Simulation summary

Compound  Symmetry  Case  Theory  Remark  Mean atomic volume [Å^3/atom]  experiment
monoclinic WNb2CN2  C2, monoclinic  -  DFT-PBEsol  -  11  -
trigonal InGaAlN3  P3m1, trigonal  -  DFT-PBEsol  -  12  -
monoclinic Au3In2Ag  C2/m, monoclinic  -  PET-OMAD-S (machine-learned potential)  doubtful: it relaxed to a cell whose proportions differ from the given one's by over 8%  19  -
PbTiO3  P4mm  +1.2% biaxial strain in the (001) plane  DFT (LDA)  -  12  unstrained PbTiO3 (P4mm): volume 12.62 Å³/atom (298 K, diffraction)
orthorhombic GeSc2SeTe3  Imm2, orthorhombic  uniaxial strain ε = +1.5% along [010]  DFT (LDA)  -  26  -
rhombohedral Mo2Si5C7  R3m, rhombohedral  -  GFN1-xTB (tight binding)  -  12  -
rhombohedral ordered Cs2Hf0.5Zr0.5I6  R-3m, rhombohedral  (10-10) plane strained biaxially by +2%  DFT-PBEsol  -  44  -
ScAgSTe  Pmm2  -  DFT-PBEsol  -  22  -
Cd2SeS  P63mc  -  SevenNet-0 (machine-learned potential)  -  28  -
FeB  Pnma  -1.5% biaxial strain in the (001) plane  DFT-PBEsol  -  8  unstrained FeB (Pnma): volume 8.23 Å³/atom (300 K, diffraction)
orthorhombic TiTaNb2Ru4  Amm2, orthorhombic  at 6 GPa  DFT-PBEsol  -  15  -
hexagonal TiO (titanium(II) oxide)  P6_3/mmc, hexagonal  -  DFT-PBEsol  -  9  TiO (Fm-3m): volume 9.89 Å³/atom (diffraction)
SiGe3O8  C2  -1.6% biaxial strain in the (010) plane  DFT-PBE  -  15  -
rhombohedral ordered AlP0.5As0.5  R3m, rhombohedral  -  RPBE  -  23  -
trigonal Se (elemental selenium)  P3_121, trigonal  -  PET-OMAD-S+D3(BJ) (machine-learned potential)  -  22  volume 27.26 Å³/atom (diffraction)
HfTi3Si4  Pm  -  PET-OMAD-S (machine-learned potential)  -  15  -